We ran vdW-DF-cx on orthorhombic TlAuO2 (Cmcm, No. 63) and found that its magnetization M is 0.00 μB per atom.
When KNaSiF6 (P312) is calculated with DFT-r2SCAN, the mean atomic volume is 15.1 A^3/atom. In experiments on KNaSiF6 (Pnma), the volume is 13.94 Å³/atom (diffraction).
When monoclinic As2P2S4 (C2/c, No. 15) is calculated with DFT-r2SCAN, the calculated density is 2.67 g/cm^3 and the formation energy with respect to competing phases is 28 meV/atom.
When trigonal Li3Rh (P-3m1, No. 164) is calculated with r2SCAN+D4, the formation energy per atom is -0.04 eV/atom.
When monoclinic AlSnF5 (C2/c, No. 15) is calculated with DFT-HSE06, the computed E_gap is 4.80 eV.
We ran DFT-r2SCAN on tetragonal SrLaNi4P4 (P4/mmm, No. 123) and found that its magnetization M is 0.00 μB per atom.
When rhombohedral Bi2CdTe4 (R-3m, No. 166) is calculated with PBE with spin-orbit coupling, the E_inv (PBE, < 0 if inverted) is -0.23 eV.
When rhombohedral Ca6PbSBr6Cl6 (R-3, No. 148) (temperature: 300) is calculated with DFT-r2SCAN, the r2SCAN-BTE phonon thermal conductivity at room temperature, maximised over all directions is 0.94 W/(m K), the smallest principal value of the lattice thermal conductivity tensor at room temperature from the Boltzmann transport equation with r²SCAN is 0.77 W/(m K), the highest-to-lowest directional ratio of lattice thermal conductivity κ_l at room temperature obtained by solving the BTE with r2SCAN force constants is 1.23, the κ_L (avg., isotopically pure, 300 K, r2SCAN-BTE) is 0.83 W/(m K), the r2SCAN average phonon linewidth-to-frequency ratio at room temperature is 3.4 % and the relative coherence contribution to the lattice thermal conductivity at room temperature (r2SCAN) is 23 %.
We ran DFT-r2SCAN on LuPdGe (P-62m) and found that its magnetization M is 0.00 μB per atom.
When orthorhombic antiperovskite Ba3SiO is calculated with r2SCAN+rVV10, the formation energy per atom is -1.45 eV/atom.
When cubic TlF (F-43m, No. 216) is calculated with r2SCAN+rVV10, the calculated density is 6.98 g/cm^3, the formation energy with respect to competing phases is 172 meV/atom and the cohesive energy (E_coh) is 3.34 eV/atom. In the lab, TlF (Pbcm) shows a cohesive energy of 582 kJ/mol, or 3.02 eV per atom (heats of formation). In the lab, TlF (orthorhombic, Pbcm) shows a density of 8.36 g/cm³.
We ran DFT-r2SCAN on tetragonal Mg9Pd2Pb (P4/mmm, No. 123) and found that its computed E_gap is 0.00 eV.
When hexagonal Ca3NiPt2Cd3 (P-62m, No. 189) is calculated with DFT-r2SCAN, the magnetization M is 0.00 μB per atom.
When cubic BaPdAl (P2_13, No. 198) is calculated with DFT-PBEsol, the calculated density is 5.60 g/cm^3 and the Fermi-level density of states is 0.76 per eV per atom.
We ran DFT-r2SCAN on tetragonal CeCo2B2C (I4/mmm, No. 139) and found that its computed E_gap is 0.00 eV.
When monoclinic TaO2(ClO2) (P2_1, No. 4) is calculated with r2SCAN+rVV10, the minimum optical vibrational frequency is 50 cm-1, the highest Γ-point phonon frequency including LO–TO splitting is 947 cm-1, the total bandwidth of hyperbolic dispersion is 614 cm-1 and the lowest IR-active phonon frequency is 81 cm-1.